Simulation summary

crystal & symmetry & case & method & remark & result & lab value \\
\hline
ZrWSi2 & Pmmm & - & DFT (PBEsol) & - & cell volume per atom 15.7 Å^3/atom & - \\
dicesium tin hexaiodide & Fm-3m, no. 225 & [001] axis strained by +2%, remaining dimensions unchanged & PET-OMAD-S (machine-learned potential) & without LO-TO splitting & maximum zone-center phonon frequency (no LO-TO splitting) 159 cm⁻¹ & - \\
Ta2MoN3 & P-6, no. 174 & - & PET-OMat-S (machine-learned potential) & - & bulk modulus K 306 GPa & - \\
polar orthorhombic zirconium(IV) oxide & - & -2% (001) biaxial strain & DFT (PBEsol) & doubtful & hole effective mass (harmonic mean over directions) 2.342 m0 & - \\
lead metagermanate & R32, no. 155 & - & DFT (PBE) & - & cell volume per atom 13.5 Å^3/atom & PbGeO3 (R-3): volume = 17.08 Å³/atom (293 K, diffraction) \\
NbW2 & I4/mmm, no. 139 & under biaxial strain of +1.6% in the (001) plane, other dimensions fixed & DFT (PBE) & doubtful & ΔE vs. the undeformed cell 14.61 meV atom⁻¹ & - \\
SmCo2Al3 & P6/mmm, no. 191 & +1% (0001) biaxial strain & SevenNet-l3i5 (machine-learned potential) & - & cell volume per atom 16.3 Å^3/atom & - \\
Re3B & Cmcm, no. 63 & - & DFT (PBEsol) & - & longest B bond length in the first coordination shell 2.236 Å & - \\
copper antimony disulphide & P3m1, no. 156 & - & PET-OMat-S (machine-learned potential) & - & C11 56.37 GPa; C12 38.27 GPa; C13 58.83 GPa; C33 102.3 GPa; C44 -68.88 GPa & - \\
HfVNbS6 & P3m1, no. 156 & in the HfZrNbS6 lattice & DFT-LDA & - & magnetization M 0.12 Bohr magnetons per atom & - \\
ZrHfSiGe & Pmm2, no. 25 & - & DFT (PBE) & - & near-Fermi-level density of states (DOS, window half-width ≈ 0.2 eV) 0.372 states/eV per atom & - \\
In3GaN3As & P3m1, no. 156 & under +1.5% shear between [0001] and [11-20] & DFT (PBEsol) & without LO-TO splitting & maximum zone-center phonon frequency (no LO-TO splitting) 541 cm⁻¹ & - \\
HfTi3O8 & Cmmm, no. 65 & uniaxial strain ∥ [100]: -1% & DFT (PBE) & - & hole effective mass (harmonic mean over directions) 2.442 m0; ΔE vs. the undeformed cell 1.416 meV atom⁻¹; longitudinal stress in uniaxial tension (+) or compression (−) -3.740 GPa & - \\
W3Mo & P2/m, no. 10 & under +4.5% shear between [001] and [010] & EAM (force field) & - & ΔE vs. the undeformed cell 14.82 meV atom⁻¹; shearing stress 6.659 GPa & - \\
Co2Al5 & P63/mmc, no. 194 & - & vdW-DF-cx & - & near-Fermi-level density of states (DOS, window half-width ≈ 0.4 eV) 0.282 states/eV per atom & - \\
IrTe2 & P-3m1 & - & optB88-vdW & - & near-Fermi-level density of states (DOS, window half-width ≈ 0.2 eV) 0.693 states/eV per atom; average Fermi velocity 4.732 10⁵ m/s & - \\
Y2Sc2InN5 & Cm & - & LAK & doubtful & electron band mass 0.49 m0 & - \\
LaYO3 & P3m1 & +2% biaxial strain in the (0001) plane & PET-MAD-S 1.6 (machine-learned potential) & - & ΔE vs. the undeformed cell 8.688 meV atom⁻¹; average in-plane stress (σ_xx + σ_yy)/2 (tensile > 0) 4.542 GPa & - \\
CoPt3Si8 & Pmmm, no. 47 & - & r²SCAN+rVV10 & - & near-Fermi-level density of states (DOS, window half-width ≈ 0.4 eV) 0.155 states/eV per atom & - \\
Pb3HfNb2O9 & Cmmm, no. 65 & - & BLYP & - & enthalpy of formation -2.33 eV/atom & - \\
In3GaN4 & P3m1, no. 156 & +2.4% (10-10) biaxial strain & vdW-DF-cx & - & ΔE vs. the undeformed cell 11.47 meV atom⁻¹; average in-plane stress (σ_xx + σ_yy)/2 (tensile > 0) 5.084 GPa & - \\
Mg5Cd3S8 & P222, no. 16 & uniaxial strain ∥ [100]: +0.5% & PET-OMAD-S (machine-learned potential) & - & cell volume per atom 23.3 Å^3/atom & - \\
Mn2AuAl & Pmmm, no. 47 & - & DFT-LDA & - & near-Fermi-level density of states (DOS, window half-width ≈ 0.2 eV) 0.910 states/eV per atom; average Fermi velocity 2.798 10⁵ m/s; spin polarization around the Fermi energy -34.54 %; maximum local spin moment 2.683 Bohr magnetons & - \\
La2Sc2SnSi & I4mm, no. 107 & under biaxial strain of +1% in the (001) plane, other dimensions fixed & DFT (PBE) & - & calculated energy gap 0.00 eV & - \\
MgSnO2 & P4/nmm, no. 129 & - & r²SCAN+D3(BJ) & doubtful: it includes the strain energy of another functional's geometry & enthalpy of formation -2.03 eV/atom & - \\
PdHg2Zn & Pmm2, no. 25 & under biaxial strain of +3% in the (001) plane, other dimensions fixed & optB88-vdW & doubtful & ΔE vs. the undeformed cell 15.67 meV atom⁻¹ & - \\
niobium monophosphide & I41md, no. 109 & -3% (110) biaxial strain & DFT (PBEsol) & - & strain perpendicular to the (110) plane 1.355 % & - \\
GaAlAsSb & P3m1 & - & PET-MAD-S 1.6 (machine-learned potential) & - & bulk modulus K 56 GPa & - \\
Bi2Te2Se & R-3m, no. 166 & -1% (0001) biaxial strain & PBE0@PBE & - & calculated energy gap 0.83 eV & unstrained Bi2Te2Se (kawazulite, rhombohedral tetradymite-type, R-3m): band gap = 0.3 eV (single crystal, 295 K, infrared reflectance with Kramers-Kronig analysis) \\
tellurium & P3121, no. 152 & - & rVV10 & - & crystallographic density D_x 5.962 g/cm^3; mean NN distance 2.929 Å; lattice constant a 4.520 Å; c-axis lattice parameter 6.025 Å; d_min(Te–any atom) 2.929 Å & density = 6.25 g/cm³ (hexagonal chains, 298 K), a = 4.45, c = 5.91 Å (298 K) \\
cotunnite-type strontium dihydride & - & - & MACE-MPA-0 (machine-learned potential) & - & Hill shear modulus 21.78 GPa; E_Hill 53.96 GPa; Poisson's ratio (Voigt–Reuss–Hill average) 0.239; v_L (polycrystal) 4.405 km s⁻¹; aggregate shear-wave velocity V_S 2.582 km s⁻¹; Debye temperature (elastic) 344.1 K & - \\
WMoS2Se2 & P-6m2, no. 187 & - & PBE+D3(BJ) & without LO-TO splitting & maximum zone-center phonon frequency (no LO-TO splitting) 424 cm⁻¹ & - \\